## Sc3Fe4Ge4 (Immm)
DFT (PBE) results
largest spin moment on one atom: 1.900 μB

## K3Mn2F9 (#1)
PBE+U results
largest spin moment on one atom: 3.810 μB

## CdMnTe2 (Cmmm), -1% biaxial strain in the (100) plane
HSE06 hybrid DFT results
largest spin moment on one atom: 4.568 μB

## CdMnSe2 (#8)
DFT-LDA results
largest spin moment on one atom: 4.537 μB

## Co3Ni2Cu3Al8 (#25), under 10 GPa pressure
DFT-LDA results
remark: doubtful: the smearing may have much effect on the result
largest spin moment on one atom: 0.001 μB

## ZnMnS2 (R3m)
DFT-LDA results
remark: not the ground state
largest spin moment on one atom: 4.102 μB

## CrNbCN (R3m)
DFT (PBE) results
largest spin moment on one atom: 2.094 μB

## Ca2HfMnO6 (#225)
PBE+U results
largest spin moment on one atom: 2.960 μB

## LaNi4B4 (#86)
DFT (PBE) results
largest spin moment on one atom: 0.000 μB

## α-FeSO4, +2.4% [100] uniaxial strain, lateral dimensions fixed
HSE03 results
largest spin moment on one atom: 3.723 μB
lab value: unstrained FeSO4 (orthorhombic, Cmcm): ordered moment 4.1 μB (for Fe, 4.2 K)

## Li2MnF4 (#95)
PBE+U results
largest spin moment on one atom: 4.670 μB

## V4CN3 (#65), keeping the Nb4CN3 lattice
DFT (PBE) results
remark: doubtful
largest spin moment on one atom: 0.306 μB

## K2SrNiN6O12 (#202), under 3 GPa pressure
DFT (PBEsol) results
largest spin moment on one atom: 1.357 μB

## ordered MnS0.5Se0.5 (#166), ε_biax = +3% in the (0001) plane
DFT (PBE) results
largest spin moment on one atom: 4.160 μB
energy relative to the unstrained cell: 12.40 meV/atom
mean in-plane stress, positive in tension: 3.603 GPa

## CrTaO4 (#109), ε_biax = +1.6% in the (110) plane
vdW-DF-C09 results
largest spin moment on one atom: 2.690 μB

## VS2 (#205)
PBE+D3(BJ) results
largest spin moment on one atom: 2.161 μB
energy relative to the Imma structure: -194.0 meV/atom

## V2CrB2 (#127)
DFT (PBE) results
largest spin moment on one atom: 0.000 μB

## Cs4MgCo3F12 (#229)
r2SCAN meta-GGA results
largest spin moment on one atom: 2.780 μB

## MnSi2O5 (#15), ferromagnetic (001) planes stacked antiferromagnetically
DFT (PBEsol) results
largest spin moment on one atom: 3.993 μB
energy relative to the ferromagnetic start: -13.66 meV per Mn atom

## Ba4V2O9 (#176)
PBE+U results
largest spin moment on one atom: 0.000 μB

## Cu2FeSiTe4 (Fmm2), -0.8% biaxial strain in the (001) plane
DFT (PBEsol) results
largest spin moment on one atom: 2.735 μB
energy relative to the unstrained cell: 0.730 meV/atom
mean in-plane stress, positive in tension: -0.566 GPa

## CoO (#119), [110]–[001] shear strain: +3.6%
DFT (PBE) results
largest spin moment on one atom: 2.138 μB
energy relative to the unstrained cell: 2.176 meV/atom
shear stress: 1.723 GPa
lab value: unstrained CoO (rock salt, Fm-3m): ordered moment 3.8 μB (for Co)

## PtV2O6 (#65)
PBE+U results
largest spin moment on one atom: 0.000 μB

## Mn2CoNi (#47), biaxially strained by +2.4% in the (010) plane, cell otherwise fixed
DFT (PBE) results
largest spin moment on one atom: 2.832 μB
mean in-plane stress, positive in tension: 6.253 GPa

## Cs2MnF6 (#225), keeping the Rb2MnF6 lattice
DFT (PBEsol) results
largest spin moment on one atom: 2.675 μB

## VTaO4 (I-4m2), spins alternating (001) planes
r2SCAN meta-GGA results
largest spin moment on one atom: 1.861 μB

## CdMnSeTe (#160), +2% [0001] uniaxial strain, lateral dimensions fixed
SCAN results
remark: not the ground state
largest spin moment on one atom: 4.455 μB

## Mn3O4 (#227), under 8 GPa pressure
r²SCAN+rVV10 results
largest spin moment on one atom: 4.158 μB
lab value: Mn3O4 (hausmannite, I41/amd) at ambient pressure: ordered moment 3.64 μB (for Mn, 4.7 K, octahedral B site)

## MnNiC2O6 (#148)
DFT (PBE) results
largest spin moment on one atom: 4.467 μB

## MnAl2Te4 (#121), [001]–[100] shear strain: +3.6%
HSEsol results
largest spin moment on one atom: 4.431 μB

## Ba6Y2Co4O15 (C2)
r2SCAN meta-GGA results
largest spin moment on one atom: 2.920 μB

## MnPS3 (C2/m), -1.6% biaxial strain in the (001) plane
DFT-LDA results
largest spin moment on one atom: 4.110 μB
lab value: unstrained MnPS3 (C2/m): ordered moment 4.43 μB (for Mn, by neutron diffraction)